Calculated properties

YMgInCl6 in No. 149 by r2SCANh -> magnetic moment 0.00 μB/atom
NaMgP in No. 194 by HSE06 -> calculated smallest direct gap 1.95 eV, mass density 2.05 g/cc, formation energy with respect to competing phases 134 meV atom⁻¹
RuOCl2·2H2O in C2/m by r2SCAN+rVV10 -> volume 11.9 Å³ per atom
PaCI in No. 129 by r2SCAN+rVV10 -> volume 24.6 Å³ per atom
Ta2NiSi2 in P4/mbm by r2SCAN -> mass density 11.19 g/cc, formation energy with respect to competing phases 238 meV atom⁻¹, E_coh 6.44 eV/atom, N(E_F) 0.48 per eV per atom
KLi2NbO4 in No. 40 by r2SCAN -> ΔE_f -2.54 eV/atom
Ba2Mn3CoAs4 in No. 72 by r2SCAN -> mass density 5.83 g/cc, formation energy with respect to competing phases 41 meV atom⁻¹, E_coh 3.86 eV/atom, N(E_F) 0.12 per eV per atom
MnVBr6 in C2 by r2SCAN+U+rVV10 (remark: the magnetic order is undecided) -> largest atom-resolved magnetic moment 4.08 μ_B, net magnetization 0.31 T, energetic preference for ferromagnetism over the lowest-lying alternative ordering 2.3 meV per magnetic atom
double perovskite La2NiPtO6 by r2SCAN+rVV10 -> volume 12.3 Å³ per atom
Rb2TlFeF6 in No. 225, element: Fe by r2SCAN+U+V (U and V by linear response) -> r2SCAN+U+V max. site moment 4.07 μ_B
Cs2Rb2RuO4 in C2/m by r2SCAN -> mass density 4.88 g/cc, E_coh 3.64 eV/atom
AcNiO2F in I4/mcm by r2SCAN+U -> largest atom-resolved magnetic moment 1.64 μ_B, net magnetization 0.00 T, energetic preference for ferromagnetism over the lowest-lying alternative ordering -113 meV per magnetic atom
Cs2NaLuF6 in No. 225 by r2SCAN0 -> calculated VBM–CBM gap 10.33 eV
Nb2B3Br15 in No. 143 by r2SCAN+D4 (remark: the magnetic order is undecided) -> magnetic moment 0.10 μB/atom
EuSO4 in Cmcm by r2SCAN+rVV10 -> calculated dE_g/d ln V -1.00 eV, hydrostatic pressure coefficient of E_g 16.1 meV per GPa, calculated volume deformation potential of the minimum direct band gap -1.00 eV, magnetic moment increase Δμ/μ under 1% tensile volumetric strain 0.00 %
Pb3ZrTi2O9 in No. 25 by r2SCAN -> ΔE_f -2.59 eV/atom
NiVO3 in No. 2 by r2SCAN+U -> net magnetization 0.00 T
GdPb8Ge in No. 63 by r2SCAN -> volume 29.5 Å³ per atom
KPt2S3 in No. 166 by the RPA on the volume (on PBEsol's orbitals) -> RPA atomic volume 22.77 Å³ per atom [measured: volume 22.63 Å³/atom (diffraction)]
Sb6O13 in No. 44 by r2SCAN -> calculated VBM–CBM gap 2.53 eV
SmThAs2S2 in No. 99 by PBE (remark: 4f moments left out) -> magnetic moment 0.00 μB/atom
Ba2EuI4Br2 in P-1 by PBE -> volume 54.0 Å³ per atom
KV2O4 in No. 12 by r2SCAN (remark: the magnetic order is undecided) -> magnetic moment 0.43 μB/atom
ZnNiMnF6 in No. 102 by r2SCAN+U -> maximum spin polarization of the current over all directions 0.0 %, maximum altermagnetic spin splitting 0.00 eV, mean altermagnetic band splitting 0.000 eV, energy of the lowest non-altermagnetic order relative to the lowest altermagnetic order -0.8 meV per magnetic atom